First-principles data

Within hybrid DFT (HSE06), lead zinc tungstate (R3) is found to have a volume of 13 Å³/atom.
sodium metaaluminate (I-42d) was studied in DFT (r2SCAN), where its volume equals 12 Å³/atom.
Li3OsO4 (P2_1/c) was studied in DFT (r2SCAN), where its volume equals 9 Å³/atom.
lithium azide (C2/m) was studied in DFT (r2SCAN), where its volume equals 11 Å³/atom.
KAuTe2 (Pmmm) was studied in DFT (r2SCAN), where its volume equals 37 Å³/atom.
defect chalcopyrite cadmium gallium telluride was studied in HSEsol, where its volume equals 31 Å³/atom. In the lab, CdGa2Te4 (I-4) shows a volume of 31.32 Å³/atom (diffraction).
Within r²SCAN+rVV10, Tl4Ba3O5 (R3m) is found to have a volume of 22 Å³/atom.
Within DFT (r2SCAN), β-silver metavanadate (Cm) is found to have a volume of 12 Å³/atom. When AgVO3 (C2/c) is measured, the volume is 14.08 Å³/atom (diffraction).